Calculated properties

Compound	Space group	Case	experimental value	Method	Cell volume per atom [Å^3/atom]
U-Ni-Zn-Sn compound U₂NiZnSn₂	P6̄m2, no. 187	(0001)-plane biaxial strain: +1%	-	SevenNet-l3i5 (machine-learned potential)	20
PbCd₂STe₂	Imm2, no. 44	(001)-plane biaxial strain: +0.5%	-	r2SCAN	35
Ta₅VRhSb (tantalum vanadium rhodium antimonide)	Pmm2, no. 25	-	-	r2SCAN+rVV10	17
U₃Si (uranium silicide)	I4/mmm, no. 139	-	U3Si (Pm-3m): volume = 20.52 Å³/atom (diffraction)	PBEsol	18